Calculated properties

Ag₃KSe₂ in P3̄m1 / r²SCAN / calculated Kane parameter E_p for the transition across the lowest direct bandgap 3.48 eV
Nb₂O₇Te in C2, scheme: MBD-FI, parts: layers / HSE06 without dispersion (on r2SCAN+D4's structures) / exfoliation energy per unit area from dispersion-uncorrected HSE06 19.8 meV/Å²
spinel Rh₂MgO₄ / r²SCAN / theoretical density 6.26 g/cm3 / cohesive energy E_c 4.92 eV atom⁻¹
GaLuSeS in R3m / HSE06 / calculated minimum direct band gap 2.62 eV
Zn₅MgO₆ in Cm / r²SCAN / formation enthalpy -1.83 eV atom⁻¹
Pb₃Sr₅TeBr₁₄ in Imm2 / HSE06+D3 / total magnetic moment per atom 0.00 μB/atom
CuTlS in P4/nmm / r²SCAN / formation enthalpy -0.34 eV atom⁻¹; vs lab value: formation enthalpy -88.31 kJ/mol (298 K, EMF of cells with a Cu+ solid electrolyte)
Zn₂Pd₃Ba in P6/mmm / PBEsol / formation enthalpy -0.62 eV atom⁻¹
Li9Cr2F15 in P-1 / r2SCAN+U (remark: the magnetic order is undecided) / maximum atomic magnetic moment μ_max 2.41 Bohr magnetons / saturation magnetic polarisation J_s 0.29 T
Rb₂NO₂Br in C2 / r²SCAN / theoretical density 2.95 g/cm3 / ΔE vs. competing phases 12 meV per atom / cohesive energy E_c 3.52 eV atom⁻¹
LaPt2Au3 in P6/mmm / r²SCAN / total magnetic moment per atom 0.00 μB/atom
InCdBr₃ in Pnma / r2SCAN+rVV10 / calculated Kane parameter E_p for the transition across the lowest direct bandgap 0.09 eV
SnGeI₄ in P2/c / HSE06+D3 / formation enthalpy -0.42 eV atom⁻¹
Al₂TiSi in I4/mmm / r²SCAN / formation enthalpy -0.41 eV atom⁻¹
Cu₅Li₉Si₅ in I4̄ / r²SCAN / formation enthalpy -0.24 eV atom⁻¹
ZnBN in P3̄m1 / r2SCAN+rVV10 / minimum plasma energy over polarizations 0.01 eV / solar-weighted absorptance of a planar surface 47 % / −ε′/ε″ (633 nm) 0.00 / R at 633 nm 26 %